Simulation summary

PBEsol predicts that alpha-lithium iodate has a volume of 13 Å³ per atom. Experimentally, it has a volume of 13.44 Å³/atom (diffraction).
PBEsol predicts that LiAsSe2 (space group P4/mmm) has a volume of 19 Å³ per atom. Experiment gives LiAsSe2 (Cc) a volume of 21.74 Å³/atom (100 K, diffraction).
PBE+D3(BJ) predicts that bulk Janus 3R-MoSSe (uniaxial strain ε = +3% along [11-20]) has a volume of 19 Å³ per atom.
LDA predicts that Ti3NiSi4 (space group Pm) (uniaxial strain ε = +0.75% along [001]) has a volume of 13 Å³ per atom.
SevenNet-l3i5 (machine-learned potential) predicts that SnGeTe2 (space group R-3m) has a volume of 30 Å³ per atom.
PBEsol predicts that θ-Al2Cu (space group I4/mcm) has a volume of 15 Å³ per atom. Experiment gives it a volume of 14.96 Å³/atom (diffraction).
SevenNet-0 (machine-learned potential) predicts that Cu6Ir3Pt (space group P-6m2) has a volume of 14 Å³ per atom.
PBEsol predicts that TiVO4 (space group Pmn21) has a volume of 16 Å³ per atom.
r2SCAN gives cubic Laves phase CaAl2 a volume of 21 Å³ per atom. When it is measured, the volume is 21.49 Å³/atom (diffraction).
SevenNet-0 (machine-learned potential) gives Cs2Pb2Br3I3 (space group Pmmm) (at 0.5 gigapascals) a volume of 47 Å³ per atom.
r²SCAN+D3(BJ) gives W2Mo2Se3Te5 (space group Pm) a volume of 24 Å³ per atom.
PET-OMat-S (machine-learned potential) predicts that Fe2Ni4GeSi (space group P4/mmm) (under biaxial strain of +2% in the (001) plane) has a volume of 12 Å³ per atom.
LDA gives Mn6GaSnC2 (space group P4/mmm) a volume of 11 Å³ per atom.
PBEsol gives Na2SeCl3I3 (space group R3m) (at 2 gigapascals) a volume of 29 Å³ per atom.
PBEsol predicts that TiMoGeSi3 (space group Amm2) has a volume of 14 Å³ per atom.
PBE gives CuAlW2O8 (space group P2) a volume of 11 Å³ per atom.
MACE-MPA-0 (machine-learned potential) predicts that monoclinic titanium monoxide has a volume of 11 Å³ per atom. In the lab, it shows a volume of 10.80 Å³/atom (diffraction).
PBEsol predicts that fcc aluminum has a volume of 16 Å³ per atom. When it is measured, the volume is 16.60 Å³/atom (diffraction).
PBE predicts that wurtzite CdTe (space group P63mc) has a volume of 36 Å³ per atom. In experiments on CdTe (F-43m), the volume is 34.01 Å³/atom (diffraction).
rev-vdW-DF2 gives WMo3Te8 (space group Pmm2) (-0.8% biaxial strain in the (010) plane) a volume of 25 Å³ per atom.
rev-vdW-DF2 predicts that Ga2SbCl (space group P-6m2) (at 0.5 gigapascals) has a volume of 27 Å³ per atom.
PBE+D3(BJ) predicts that silver chloride (space group P63mc) has a volume of 27 Å³ per atom. As measured, AgCl (Fm-3m) has a volume of 21.33 Å³/atom (diffraction).
PBE gives CsCl-type cesium iodide (space group Pm-3m) a volume of 51 Å³ per atom. Experiment gives it a volume of 47.62 Å³/atom (diffraction).
PBE gives Ca2TaSnO6 (space group P4/mmm) a volume of 14 Å³ per atom.